Comparing methods with experiment: volume

MgTm (Pm-3m). Calculations give 26.3 Å³/atom with PET-OMat-S (machine-learned potential), 27.85 Å³/atom with DFT-r2SCAN and 28.03 Å³/atom with r²SCAN-L. Experiment gives 26.35 Å³/atom (diffraction), 26.24 Å³/atom (diffraction) and 25.47 Å³/atom (diffraction).

LaAlSi2 (P-3m1). Calculations give 21.76 Å³/atom with DFT-PBE, 21.53 Å³/atom with DFT-HSE06 and 21.57 Å³/atom with r²SCAN+rVV10. In the lab it is 21.80 Å³/atom (diffraction).

C4H6I2N2Zn (Cmcm). Calculations give 17.47 Å³/atom with MACE-MPA-0+D3(BJ) (machine-learned potential), 15.54 Å³/atom with DFT (LDA) and 16.59 Å³/atom with vdW-DF3-opt2. Measurements give 17.37 Å³/atom (220 K, diffraction).

perovskite-type CeRh3B. Calculations give 14.58 Å³/atom with DFT-PBEsol, 14.38 Å³/atom with DFT (LDA) and 15.15 Å³/atom with DFT-PBE. Experiment gives 14.56 Å³/atom (diffraction).

FeB2 (P6/mmm). Calculations give 7.51 Å³/atom with DFT-r2SCAN, 6.813 Å³/atom with DFT (LDA) and 7.054 Å³/atom with DFT-PBEsol. Measurements give 8.12 Å³/atom (diffraction).

PbCu3TeO7 (Pnma). Calculations give 12.27 Å³/atom with DFT-r2SCAN and 12.29 Å³/atom with r²SCAN+U. Experiment gives 12.23 Å³/atom (diffraction).

CoCl2 (R-3m). Calculations give 24.28 Å³/atom with DFT-PBE. Experiment gives 21.09 Å³/atom (diffraction).

monoclinic Mo9O26 (P2/c). Calculations give 14.32 Å³/atom with r²SCAN+U, 14.31 Å³/atom with DFT-r2SCAN and 14.39 Å³/atom with DFT-HSE06. Measurements give 13.86 Å³/atom (diffraction).

AlC3NS2Cl5 (P-1). Calculations give 21.99 Å³/atom with r²SCAN+D4, 19.99 Å³/atom with DFT (LDA) and 20.55 Å³/atom with PET-OMAD-S+D3(BJ) (machine-learned potential). Experiment gives 22.63 Å³/atom (293 K, diffraction).

Tb8CrTe13Cl (Cmc21). Calculations give 28.38 Å³/atom with r²SCAN+rVV10 and 28.86 Å³/atom with DFT-r2SCAN. Measurements give 28.20 Å³/atom (153 K, diffraction).

Li2B2Se5 (C2/c). Calculations give 18.28 Å³/atom with r²SCAN+rVV10, 18.6 Å³/atom with DFT-r2SCAN and 18.28 Å³/atom with the RPA on the volume (on r²SCAN's orbitals). In the lab it is 18.25 Å³/atom (diffraction).

CsGdZnTe3 (Cmcm). Calculations give 33.57 Å³/atom with DFT (LDA), 35.96 Å³/atom with rev-vdW-DF2 and 38.2 Å³/atom with DFT-PBE. In the lab it is 35.98 Å³/atom (153 K, diffraction).